Computed values

compound	space group	system	method	remark	result	lab value
antiperovskite La$_3$AlC	-	-1.5% isotropic strain within the (001) plane	r2SCAN	doubtful: the k-mesh, or the interpolation on it, may be too coarse	electronic density of states near the Fermi level (within about 0.2 eV) 0.634 states/eV per atom	-
double perovskite MoCoBa2O6	-	+1% equibiaxial strain in (001)	PBEsol	-	electronic density of states near the Fermi level (within about 0.2 eV) 0.425 states/eV per atom; spin polarization near the Fermi level -99.90 %; maximum spin magnetic moment on a single atom 2.555 μ_B; strain energy E$_s$ 1.234 meV/atom; ⟨σ$_∥$⟩ (tension positive) 1.763 GPa	unstrained MoCoBa2O6 (Fm-3m): ordered moment = 2 μB (for Co, 4 K, neutron diffraction)
Co$_3$Au$_3$Sn$_2$	R-3m, rhombohedral	-	vdW-DF-cx	-	electronic density of states near the Fermi level (within about 0.2 eV) 0.938 states/eV per atom; spin polarization near the Fermi level -55.26 %; maximum spin magnetic moment on a single atom 1.618 μ_B	-
RbCd$_4$As$_3$	R-3m, rhombohedral	-1% isotropic strain within the (0001) plane	PBE	doubtful	electronic density of states near the Fermi level (within about 0.2 eV) 0.032 states/eV per atom	-
Cu$_2$MnSnTe$_4$	I-42m, tetragonal	-	RPBE	-	electronic density of states near the Fermi level (within about 0.2 eV) 0.260 states/eV per atom; spin polarization near the Fermi level -0.66 %; maximum spin magnetic moment on a single atom 3.876 μ_B	-
TiNb$_4$Ru$_5$	P4/mmm, tetragonal	shear strain of +1.8% between the [001] and [100] directions	PBEsol	-	electronic density of states near the Fermi level (within about 0.2 eV) 1.005 states/eV per atom; strain energy E$_s$ 0.967 meV/atom; shearing stress (τ) 1.139 GPa	-
Nb2SSe2Te	P3m1	on the lattice of Mo2SSe2Te	PBE	-	electronic density of states near the Fermi level (within about 0.2 eV) 1.149 states/eV per atom	-
Cu$_3$CTe	Pmmm, orthorhombic	in the Cu$_3$CSe lattice	PBE	-	electronic density of states near the Fermi level (within about 0.2 eV) 0.584 states/eV per atom	-
NbTi	Cmmm	-	PBEsol	-	electronic density of states near the Fermi level (within about 0.2 eV) 1.660 states/eV per atom; Fermi velocity averaged over the Fermi surface 3.704 10⁵ m/s	-
tetrataenite (NiFe)	-	-	LDA	-	electronic density of states near the Fermi level (within about 0.2 eV) 0.683 states/eV per atom; Fermi velocity averaged over the Fermi surface 4.267 10⁵ m/s; spin polarization near the Fermi level -22.40 %; maximum spin magnetic moment on a single atom 2.442 μ_B; shear modulus (VRH average) 117.6 GPa; Young's modulus (Voigt–Reuss–Hill average) 304.3 GPa	Fe0.5Ni0.5 (alloy, Fm-3m): ordered moment = 2.6 μB (for Fe, neutron diffraction and magnetometry)
ReFePtNi	Pmmm, orthorhombic	-	rSCAN	not the ground state	electronic density of states near the Fermi level (within about 0.2 eV) 1.004 states/eV per atom; Fermi velocity averaged over the Fermi surface 2.879 10⁵ m/s; spin polarization near the Fermi level 19.07 %; maximum spin magnetic moment on a single atom 2.780 μ_B	-
CaLaLi4Ge4	C2/m	-	PBE	-	electronic density of states near the Fermi level (within about 0.2 eV) 0.308 states/eV per atom	-
BaCo$_2$CN	Fmmm, orthorhombic	+3% isotropic strain within the (001) plane	PBEsol	-	electronic density of states near the Fermi level (within about 0.2 eV) 0.572 states/eV per atom; strain energy E$_s$ 38.06 meV/atom; ⟨σ$_∥$⟩ (tension positive) 11.63 GPa	-
hcp Y	P63/mmc	at 1.5 GPa	PBEsol	-	electronic density of states near the Fermi level (within about 0.2 eV) 1.917 states/eV per atom	-
B2 AuCd	Pm-3m	+2.4% biaxial strain in the (001) plane	r2SCAN	-	electronic density of states near the Fermi level (within about 0.2 eV) 0.244 states/eV per atom; Fermi velocity averaged over the Fermi surface 15.35 10⁵ m/s; strain energy E$_s$ 2.384 meV/atom; ⟨σ$_∥$⟩ (tension positive) 0.861 GPa	-
α-ZrSi	Pnma	-0.8% biaxial strain in the (001) plane	AM05	-	electronic density of states near the Fermi level (within about 0.2 eV) 0.259 states/eV per atom	-
NbP	Fm-3m	-	r2SCAN	-	electronic density of states near the Fermi level (within about 0.2 eV) 0.701 states/eV per atom	-
CoPtAl$_6$	P-6m2, hexagonal	-	PBE	-	electronic density of states near the Fermi level (within about 0.2 eV) 0.379 states/eV per atom	-
YBaCuFeO$_5$	P4mm, tetragonal	-	rSCAN	-	electronic density of states near the Fermi level (within about 0.2 eV) 0.106 states/eV per atom; spin polarization near the Fermi level 22.64 %; maximum spin magnetic moment on a single atom 3.598 μ_B	-
TiIrO$_4$	Cmmm, orthorhombic	uniaxially strained by +1% along [001]	LDA (VWN)	-	electronic density of states near the Fermi level (within about 0.2 eV) 0.369 states/eV per atom	-
Ni2CuSn	F-43m	-	r2SCAN+rVV10	-	electronic density of states near the Fermi level (within about 0.2 eV) 0.523 states/eV per atom; Fermi velocity averaged over the Fermi surface 6.519 10⁵ m/s	-
PdNiAg$_2$	Pmmm, orthorhombic	-0.8% isotropic strain within the (010) plane	RPBE	doubtful	electronic density of states near the Fermi level (within about 0.2 eV) 0.965 states/eV per atom; spin polarization near the Fermi level -57.97 %	-
CoRhNiAl$_3$	P4mm, tetragonal	-	PBEsol	-	electronic density of states near the Fermi level (within about 0.2 eV) 0.450 states/eV per atom; spin polarization near the Fermi level 12.04 %; maximum spin magnetic moment on a single atom 0.414 μ_B; Drude ħω_p (rms average over x, y and z) 4.625 eV; in-plane Drude plasma frequency 4.843 eV; orientationally averaged ρλ figure of merit 12.33 10⁻¹⁶ Ω m²	-
A15 V3Ga	Pm-3n	-	PBE	-	electronic density of states near the Fermi level (within about 0.2 eV) 1.800 states/eV per atom; spin polarization near the Fermi level -4.62 %; maximum spin magnetic moment on a single atom 0.178 μ_B	-
Ba$_3$N	P6$_3$/mcm, hexagonal	-	PW91	-	electronic density of states near the Fermi level (within about 0.2 eV) 0.775 states/eV per atom	-
Sr$_2$TiFeO$_6$	Fm-3m, cubic	uniaxially strained by +1.5% along [110]	SCAN	doubtful: the run may have ended in a false, metastable or unconverged electronic or spin state	electronic density of states near the Fermi level (within about 0.2 eV) 0.309 states/eV per atom; spin polarization near the Fermi level -100 %; maximum spin magnetic moment on a single atom 1.614 μ_B	-
Cs$_2$BaHfS$_4$	P-3m1, trigonal	-	WC	-	electronic density of states near the Fermi level (within about 0.2 eV) 0.838 states/eV per atom	-
SrCaMn$_2$Bi$_4$	P4mm, tetragonal	uniaxially strained by -2.4% along [100]	PBEsol	not the ground state; doubtful	electronic density of states near the Fermi level (within about 0.2 eV) 0.644 states/eV per atom	-
SnVN2	R-3m	-	r2SCAN	-	electronic density of states near the Fermi level (within about 0.2 eV) 0.335 states/eV per atom; Fermi velocity averaged over the Fermi surface 4.910 10⁵ m/s	-
Zr$_2$InC MAX phase	-	-3% isotropic strain within the (0001) plane	r2SCAN+rVV10	-	electronic density of states near the Fermi level (within about 0.2 eV) 0.274 states/eV per atom	-
RuGa	Pnma, orthorhombic	-	PBEsol	-	electronic density of states near the Fermi level (within about 0.2 eV) 1.082 states/eV per atom	-
TaMoC$_2$	R-3m, rhombohedral	at 3 GPa	PBE	-	electronic density of states near the Fermi level (within about 0.2 eV) 0.443 states/eV per atom; Fermi velocity averaged over the Fermi surface 5.694 10⁵ m/s	-